When defect chalcopyrite In₂ZnTe₄ is calculated with DFT (PBEsol), the static εr is 13.8. When orthorhombic ordered In₀.₅Al₀.₅N (Pmc2₁, #26) is calculated with r2SCAN meta-GGA, the static εr is 10.1. When tetragonal AuCsO (I4/mmm, #139) is calculated with r2SCAN meta-GGA, the static εr is 7.3. When BiB3S6 (R3) is calculated with r2SCAN+rVV10, the static εr is 7.6. We ran r2SCAN meta-GGA on rhombohedral WTaCsO₆ (R3m, #160) and found that its static εr is 18.2. When orthorhombic TaLaO₄ (Cmc2₁, #36) is calculated with r2SCAN+rVV10, the static εr is 44.3. When TaLaO4 (monoclinic P21/c) is measured, the static permittivity is 21.2 (ceramic, 300 K, infrared reflectivity fit). When tetragonal GaInZnSe₄ (I-4, #82) is calculated with r2SCAN meta-GGA, the static εr is 10.1. We ran r2SCAN meta-GGA on double perovskite ZrMgLa₂O₆ and found that its static εr is 32.6.